{"formula": "NiAs-type MgTe", "sg": "P63/mmc", "xc": "M06", "calculated minimum vertical band gap [eV]": 3.684, "measured": "MgTe (F-43m): band gap 3.6 eV"}
{"formula": "GeSi5", "sg": "Fmm2, No. 42", "xc": "r2SCAN", "heat of formation [eV atom⁻¹]": 0.12}
{"formula": "MnCo2In3", "sg": "P4/mmm, No. 123", "xc": "HISS", "remark": "doubtful: it relaxed to a cell whose proportions differ from the given one's by over 8%", "calculated E_gap [eV]": 0.00}
{"formula": "ZrTe", "sg": "P-6m2, No. 187", "xc": "PBEsol", "volume per atom [Å^3/atom]": 23.3, "measured": "volume 23.68 Å³/atom (diffraction)"}
{"formula": "HfSb", "sg": "P6_3/mmc, No. 194", "xc": "SCAN", "density of states within about 0.2 eV of the Fermi energy [states/eV per atom]": 0.352}
{"formula": "NiAs-type TiTe", "xc": "LDA+SOC", "density of states within about 0.2 eV of the Fermi energy [states/eV per atom]": 0.816}
{"formula": "LiAlSe2", "sg": "Fdd2, No. 43", "xc": "HSE06", "calculated E_gap [eV]": 4.00, "measured": "LiAlSe2 (Pna21): band gap 3.6 eV (powder, optical band gap)"}
{"formula": "TaRuP", "sg": "Pnma, No. 62", "xc": "PET-OMat-S (machine-learned potential)", "volume per atom [Å^3/atom]": 14.2}
{"formula": "C10H6Te2", "sg": "P-1, No. 2", "case": "-3.6% biaxial strain in the (001) plane", "xc": "r2SCAN+D3(BJ)", "volume per atom [Å^3/atom]": 11.8, "measured": "unstrained C10H6Te2 (P-1): volume 13.11 Å³/atom (298 K, diffraction)"}
{"formula": "PtIrCu2Al2", "sg": "Fmm2, No. 42", "xc": "PET-OMat-S (machine-learned potential)", "heat of formation [eV atom⁻¹]": -0.17}
{"formula": "Cr2AsTe6", "sg": "P-31m, No. 162", "xc": "SevenNet-l3i5 (machine-learned potential)", "remark": "doubtful: it relaxed to a cell whose proportions differ from the given one's by over 8%", "volume per atom [Å^3/atom]": 28.1}
{"formula": "TaMoSSe3", "sg": "P-3m1, No. 164", "case": "at 8 GPa", "xc": "LDA", "density of states within about 0.4 eV of the Fermi energy [states/eV per atom]": 0.380}
{"formula": "Co9ZnGa2", "sg": "P4/mmm, No. 123", "case": "-3% biaxial strain in the (001) plane", "xc": "PBEsol", "remark": "doubtful", "energy difference ΔE with respect to the unstrained lattice [meV per atom]": 10.11}
{"formula": "Ti3Co3RuAl", "sg": "C2221", "case": "+6.75% shear strain between [100] and [010]", "xc": "PBEsol", "density of states within about 0.4 eV of the Fermi energy [states/eV per atom]": 0.801, "near-EF spin polarization [%]": 17.51, "highest spin moment of any atom [μB]": 0.653, "energy difference ΔE with respect to the unstrained lattice [meV per atom]": 17.25, "shear stress component [GPa]": 6.369}
{"formula": "Pb3ZnSTe3", "sg": "R3m, No. 160", "xc": "PBEsol", "heat of formation [eV atom⁻¹]": -0.22}
{"formula": "Ir2Co7Ni", "sg": "P3m1, No. 156", "case": "at 5 GPa", "xc": "PBEsol", "calculated E_gap [eV]": 0.00}
{"formula": "V3Hf4Ga", "sg": "Pmmm, No. 47", "xc": "PBEsol", "magnetization M [μ_B/atom]": 0.71}
{"formula": "Ti3ZrIn2C2", "sg": "P-3m1", "xc": "MS-PBEl", "calculated E_gap [eV]": 0.00}
{"formula": "PdPbS", "sg": "Pca2_1, No. 29", "xc": "HSE03", "calculated E_gap [eV]": 0.00}
{"formula": "Mg2Co2Ge", "sg": "P4/mbm, No. 127", "xc": "r2SCAN", "remark": "doubtful", "incompressibility [GPa]": 108}
{"formula": "Cd2HgMgTe4", "sg": "Cm", "xc": "PET-OMat-S (machine-learned potential)", "polycrystalline shear modulus in the Voigt-Reuss-Hill approximation [GPa]": 12.56, "polycrystalline Young's modulus (Hill) [GPa]": 33.57, "VRH Poisson's ratio": 0.337, "polycrystalline longitudinal sound velocity [km/s]": 3.035, "S-wave velocity of the polycrystalline material [km/s]": 1.506, "elastic-constant Debye temperature TD [K]": 152.4}
{"formula": "NiZrGeAs", "sg": "P4/nmm, No. 129", "case": "+2.25% shear strain between [110] and [001]", "xc": "PET-OMat-S (machine-learned potential)", "energy difference ΔE with respect to the unstrained lattice [meV per atom]": 2.202, "shear stress component [GPa]": 1.938}
{"formula": "S", "sg": "C2/c", "case": "at 2 GPa", "xc": "r2SCAN+D3(BJ)", "electron effective mass [mₑ]": 0.65}
{"formula": "Hf3TiO8", "sg": "Pmmm", "xc": "r2SCAN", "maximum first-shell Ti–neighbour separation r_max [angstrom]": 2.136}
{"formula": "Fe4Ni2InGa", "sg": "P-4m2, No. 115", "case": "on the lattice of Fe4Ni2AlGa", "xc": "r2SCAN-L", "calculated E_gap [eV]": 0.00}
{"formula": "Zr2VNiGe2", "sg": "P-4m2, No. 115", "xc": "MACE-MPA-0 (machine-learned potential)", "remark": "without LO-TO splitting", "highest phonon wavenumber at q = 0 (without LO–TO splitting) [cm-1]": 285}
{"formula": "NaSn2As2", "sg": "R-3m, No. 166", "case": "+1.5% uniaxial strain along [1-100], other dimensions held", "xc": "r2SCAN", "density of states within about 0.2 eV of the Fermi energy [states/eV per atom]": 0.300, "energy difference ΔE with respect to the unstrained lattice [meV per atom]": 1.380, "stress along the uniaxial loading direction (positive for tension) [GPa]": 1.117}
{"formula": "Cr2Co3", "sg": "I4/mmm, No. 139", "xc": "MS-PBEl", "remark": "doubtful", "magnetization M [μ_B/atom]": 0.50}
{"formula": "TiIrNi2Ge2", "sg": "P4mm, No. 99", "xc": "r2SCAN", "remark": "without LO-TO splitting", "highest phonon wavenumber at q = 0 (without LO–TO splitting) [cm-1]": 302}
{"formula": "Mg2Sc2Pd3Pt9", "sg": "Cm, No. 8", "case": "Cm order with 33% unlike pairs", "xc": "r2SCAN", "density of states within about 0.4 eV of the Fermi energy [states/eV per atom]": 0.735, "energy per atom referenced to the I4/mmm atomic arrangement [meV per atom]": 4.143}
{"formula": "Sr2HfTiO6", "sg": "P4/mmm, No. 123", "case": "at 7.5 GPa", "xc": "PBEsol", "strong-absorption edge at α = 10 × 10⁴ cm⁻¹ [eV]": 3.267, "589 nm reflectivity [%]": 18.13, "refractive index at 589 nm": 2.483, "589 nm extinction coefficient": 0.003, "refractive index at 193 nm": 2.553, "193 nm extinction coefficient": 0.888}
{"formula": "MnRh2Pb4", "sg": "P4/mmm, No. 123", "xc": "vdW-DF2", "remark": "not the ground state", "magnetization M [μ_B/atom]": 0.00}